1. orthorhombic MgNi2P [Pnma]: PBEsol lattice constant a 6.382 Å, lattice constant b 6.279 Å, lattice constant c 4.970 Å, density 5.758 g/cm³, mean distance to the nearest neighbour 2.319 Å, shortest distance between two atoms 2.227 Å [observed: a = 6.477, b = 6.364, c = 5.001 Å (Guinier X-ray powder diffraction, on the paper's own axes)]
2. trigonal Ge3Si3C2 [P3m1], aluminum-for-germanium substitution (Al_Ge) (next to 1 Ge and 3 Si), 1 in every 12 substituted: r²SCAN lattice constant a 3.522 Å, lattice constant c 11.98 Å, mean distance from the doped site to its 4 nearest neighbours 2.330 Å, change in volume per atom -0.069 %
3. cubic HfRh3 [Pm-3m], zirconium-for-hafnium substitution (Zr_Hf), 1 in every 8 substituted: r²SCAN lattice constant a 3.915 Å, mean distance from the doped site to its 12 nearest neighbours 2.779 Å, change in volume per atom 0.187 %
4. MnBi2Se2Te2 [R-3m]: PBE+D3(BJ) lattice constant a 4.146 Å, lattice constant c 39.37 Å, density 7.531 g/cm³, mean distance to the nearest neighbour 2.899 Å, mean spacing of the layers 13.12 Å
5. tetragonal barium zirconate [I4/mcm]: PBE lattice constant a 5.971 Å, lattice constant c 8.463 Å
6. monoclinic dititanium carbide [C2/m], boron-for-carbon substitution (B_C), 1 in every 12 substituted: PBE lattice constant a 5.358 Å, lattice constant b 3.092 Å, lattice constant c 5.144 Å, mean distance from the doped site to its 6 nearest neighbours 2.170 Å, change in volume per atom 0.591 %
7. tetragonal Ba2NbSnO6 [P4/mmm]: PBEsol lattice constant a 4.142 Å, lattice constant c 8.328 Å, density 6.768 g/cm³, mean distance to the nearest neighbour 2.212 Å, mean distance from Nb to its 6 nearest neighbours 2.037 Å
8. orthorhombic strontium hafnate [Pnma], phosphorus-for-oxygen substitution (P_O) (site 2 of 2), 8.33% P doping: PBEsol lattice constant a 5.734 Å, lattice constant b 8.758 Å, lattice constant c 5.746 Å, mean distance from the doped site to its 2 nearest neighbours 2.511 Å, change in volume per atom 7.539 %
9. SnSi3H, 2D slab: PBEsol lattice constant a 6.932 Å, lattice constant b 8.082 Å, height between the outermost atoms 14.37 Å
10. rhombohedral Li2TaNbO6 [R3], zirconium-for-tantalum substitution (Zr_Ta), 1 in every 4 substituted: PBEsol lattice constant a 5.153 Å, lattice constant c 13.88 Å, mean distance from the doped site to its 6 nearest neighbours 2.081 Å, change in volume per atom 1.215 %
11. orthorhombic SnSiO4 [Pmn2_1]: PBE lattice constant a 2.986 Å, lattice constant b 9.185 Å, lattice constant c 4.474 Å, density 5.706 g/cm³, mean distance to the nearest neighbour 1.874 Å, shortest distance between two atoms 1.785 Å
12. B1 aluminum nitride, indium-for-aluminum substitution (In_Al), 1 in every 16 substituted: PBEsol lattice constant a 4.094 Å, mean distance from the doped site to its 6 nearest neighbours 2.159 Å, change in volume per atom 3.692 %
13. tetragonal Ta2NbRu3 [P4/mmm]: PBEsol lattice constant a 3.040 Å, lattice constant c 10.12 Å
14. trigonal vanadium disulfide [P-3m1], antimony-for-sulfur substitution (Sb_S), 5.56% Sb doping: PBE+D3(BJ) lattice constant a 3.156 Å, lattice constant c 5.620 Å, mean distance from the doped site to its 3 nearest neighbours 2.753 Å, change in volume per atom 1.377 %
15. orthorhombic In3As2P [Cmc2_1]: PBEsol lattice constant a 12.73 Å, lattice constant b 7.350 Å, lattice constant c 6.980 Å, density 5.341 g/cm³, mean distance to the nearest neighbour 2.576 Å, mean distance from P to its 4 nearest neighbours 2.551 Å
16. orthorhombic ThAu [Cmcm], zirconium-for-thorium substitution (Zr_Th), 1 in every 12 substituted: r²SCAN lattice constant a 3.835 Å, lattice constant b 11.67 Å, lattice constant c 4.575 Å, mean distance from the doped site to its 7 nearest neighbours 2.967 Å, change in volume per atom -1.833 %